Simulation summary

At the DFT-PBEsol level, tetragonal BaNi2P4 (I4/mmm, no. 139) shows a volume per atom of 17 Å³ per atom.
At the DFT-r2SCAN level, orthorhombic Co2RhNi3Sc6 (Immm, no. 71) shows a volume per atom of 16 Å³ per atom.
When unstrained PtGe (Pnma) is measured, the volume is 16.14 Å³/atom (diffraction). At the PET-OMat-S (machine-learned potential) level, orthorhombic platinum monogermanide (+1.5% biaxial strain in the (001) plane) shows a volume per atom of 17 Å³ per atom.
At the DFT-PBEsol level, YAgGe (P63mc) shows a volume per atom of 20 Å³ per atom.
In experiments on unstrained ZnO (P63mc), the volume is 11.80 Å³/atom (diffraction). At the r2SCAN+D4 level, rock-salt zinc(II) oxide (-1.5% uniaxial strain along [111]) shows a volume per atom of 10 Å³ per atom.
When BaAgP (P63/mmc) is measured, the volume is 25.76 Å³/atom (diffraction). At the DFT-r2SCAN level, hexagonal BaAgP (P-6m2, no. 187) shows a volume per atom of 26 Å³ per atom.
According to DFT-PBEsol, tetragonal Zr2Sn (I4/mmm, no. 139) has a volume per atom of 22 Å³ per atom.
At the DFT-r2SCAN level, monoclinic Lu4N2Te2Se (C2/m, no. 12) shows a volume per atom of 23 Å³ per atom.
According to vdW-DF3-opt1, Cd3Be2SSe4 (R3m) has a volume per atom of 23 Å³ per atom.
According to MACE-MPA-0 (machine-learned potential), trigonal CaAs2O6 (P-31m, no. 162) has a volume per atom of 12 Å³ per atom.
When unstrained Cu2O (Pn-3m) is measured, the volume is 12.96 Å³/atom (diffraction). According to N12, Cu2O (Pn-3m) (+1.5% uniaxial strain along [111]) has a volume per atom of 13 Å³ per atom.
Experiment gives unstrained Si (Fd-3m) a volume of 20.02 Å³/atom (298 K, diffraction). According to DFT-PBEsol, bct silicon (I4/mmm, no. 139) (-0.75% uniaxial strain along [001]) has a volume per atom of 21 Å³ per atom.
According to DFT-PBEsol, CaAl2SeTe3 (P1) has a volume per atom of 30 Å³ per atom.
According to SevenNet-0+D3(BJ) (machine-learned potential), rhombohedral Sr2ScBiO6 (R-3, no. 148) has a volume per atom of 14 Å³ per atom.
At the DFT-PBEsol level, trigonal BaV2PdO8 (P-3, no. 147) shows a volume per atom of 14 Å³ per atom.
According to DFT-PBEsol, cubic ordered In0.25Al0.75As (P-43m, no. 215) has a volume per atom of 24 Å³ per atom.
According to DFT-r2SCAN, orthorhombic Si2CN4 (Aea2, no. 41) has a volume per atom of 13 Å³ per atom.
Experimentally, Li3NbO4 (C2/m) has a volume of 9.39 Å³/atom (20 K, diffraction). According to PET-OMat-S+D3(BJ) (machine-learned potential), tetragonal lithium orthoniobate (I4/mmm, no. 139) has a volume per atom of 9 Å³ per atom.
At the HISS level, cubic Mn3ZnO4 (P-43m, no. 215) (remark: not the ground state) shows a volume per atom of 13 Å³ per atom.
At the DFT-PBEsol level, tetragonal MgGa2GeN4 (I-42m, no. 121) shows a volume per atom of 12 Å³ per atom.
At the mBEEF level, CsCl-type PdIn (+0.8% uniaxial strain along [110]) shows a volume per atom of 17 Å³ per atom.
According to DFT-PBEsol, Al3B2N4Sb (R3m) has a volume per atom of 11 Å³ per atom.
According to DFT-r2SCAN, hexagonal cobalt(II) telluride (P6_3/mmc, no. 194) has a volume per atom of 17 Å³ per atom.
At the rVV10 level, beta-indium monoselenide (P6_3/mmc, no. 194) (+1% uniaxial strain along [11-20]) shows a volume per atom of 31 Å³ per atom.